Compound; Symmetry; Case; Method; Remark; Result; measured
hafnium ruthenium nitride (Hf3Ru4N7); #12; -; r2SCAN meta-GGA; -; "density ρ 11.60 g/cc; mean nearest-neighbour distance 2.106 Å; length of lattice vector a 10.11 Å; b-axis lattice constant 3.241 Å; lattice parameter c 9.214 Å; lattice parameter β (conventional cell) 100.1 °"; -
FePb; P6/mmm; -; DFT (PBEsol); -; enthalpy of formation 0.3 eV per atom; -
ZrHf4Co; P4/mmm; -; r2SCAN meta-GGA; -; "density ρ 11.92 g/cc; mean nearest-neighbour distance 2.920 Å; length of lattice vector a 3.170 Å; lattice parameter c 11.98 Å; ⟨d⟩ from the Hf site to its 13 NNs 3.101 Å"; -
N; #205; -; vdW-DF2; -; computed bandgap 6.7 eV; N2 (Pa-3): optical gap 8.5 eV (film, 6 K, VUV absorption)
BaSrCa4P2Bi2; #107; -; DFT (PBEsol); -; frequency of the lowest Γ-point optical mode (negative values denote imaginary frequencies) 15.39 cm-1; -
HfSe3; P21/m; +2% uniaxial strain along [100]; r2SCAN+D3(BJ); -; mean atomic volume 24 A^3/atom; -
lanthanum nickel oxide (LaNiO3); #167; under biaxial strain of +3% in the (0001) plane, other dimensions fixed; PBEsol+DMFT; -; "max. long-lived d moment (PM state) 0.621 μB; largest equal-time local magnetic moment of any d shell 1.379 μB; QP mass enhancement 2.884"; -
Fe-Co-Pd-Ni compound Fe4CoPd2Ni; #139; +1.2% isotropic strain within the (001) plane; DFT (PBEsol); -; "E_strain 2.615 meV per atom; average of the two in-plane principal stresses (tension taken as positive) 2.815 GPa"; -
Fe-Sn compound FeSn4; #124; -; MS1; -; mean atomic volume 22 A^3/atom; -
C31H27NO; #1; -1.2% isotropic strain within the (100) plane; rVV10; -; mean atomic volume 9 A^3/atom; unstrained C31H27NO (P1): volume 9.54 Å³/atom (293 K, diffraction)
Co-Pd-Ni compound CoPdNi4; #12; uniaxial strain ∥ [100]: -3%; HSE06 hybrid DFT; doubtful: the cells may be in different spin or electronic states, so their differences needn't come from the stated change; net spin moment 0.9 Bohr magnetons per atom; -
Cs-Na-Bi compound CsNa2Bi; #225; -; DFT-LDA; -; computed bandgap 0.2 eV; -